DFT results

ReRhSb2Te2 (P2_1, no. 4) by r2SCAN meta-GGA => net magnetization 0.00 μB/atom
Br8CaLi6 (Fm-3m, no. 225) by r2SCAN meta-GGA => net magnetization 0.00 μB/atom
shandite-type Pd3S2Tl2 by r²SCAN+rVV10 => net magnetization 0.00 μB/atom
BrNOSm2 (P3m1, no. 156) by r2SCAN meta-GGA (remark: 4f moments left out) => net magnetization 0.00 μB/atom
Ag3Cr4O16Rb5 (P-3m1, no. 164) by r²SCAN+rVV10 => net magnetization 0.00 μB/atom
Ca3Ir4Si4 (I-43m, no. 217) by r2SCAN meta-GGA => net magnetization 0.00 μB/atom
Fe7Ir (Im-3m, no. 229) by r2SCAN meta-GGA => net magnetization 2.50 μB/atom
CaF2Ne (Fm-3m, no. 225) by r2SCAN meta-GGA => net magnetization 0.00 μB/atom
L10 FePt (P4/mmm) by r2SCAN meta-GGA => net magnetization 1.78 μB/atom [experimental value: net moment = 1.7 μB/atom]
InAlSe2 (I4/mcm) by HSE06 hybrid DFT => net magnetization 0.00 μB/atom
MoP4Ti (Cm, no. 8) by r2SCAN meta-GGA => net magnetization 0.00 μB/atom
LaTeI (Pmmn) by r2SCAN meta-GGA => net magnetization 0.00 μB/atom
CCl2Nb2Sn (P-3m1, no. 164) by DFT (PBEsol) => net magnetization 0.00 μB/atom
TlAgTe (Pnma) by r2SCAN meta-GGA => net magnetization 0.00 μB/atom
Sb5U3Zr (P6_3/mcm, no. 193) by r²SCAN+rVV10 => net magnetization 0.89 μB/atom
Cs3FH2 (P4/mmm, no. 123) by r²SCAN+rVV10 => net magnetization 0.00 μB/atom